Task: estimate the RPBE result for the (0001) surface plane of corundum-type indium(III) oxide in R-3c, no. 167 (9.8-Å-thick slab).
Answer: calculated energy gap 1.42 eV
In the lab, bulk In2O3 (corundum (α), R-3c) shows an optical gap of 3.7 eV.

Q: What does r²SCAN+D3(BJ) give for WZ indium arsenide (remark: doubtful: the gap is so narrow that the bands may be crossed or inverted)?
A: The calculated energy gap is 0.13 eV.
Measurements on InAs (wurtzite, P63mc) find a band gap of 0.48 eV (nanostructure, 10 K, polarized photocurrent spectroscopy).

Q: What does HSE06 hybrid DFT give for a two-dimensional crystal of Ga3TeSeS?
A: The calculated energy gap is 2.53 eV.

Task: estimate the PBE0@PBE result for the (11-20) surface of MgZn2S2Se in P3m1 (3.9 Å film).
Answer: calculated energy gap 4.62 eV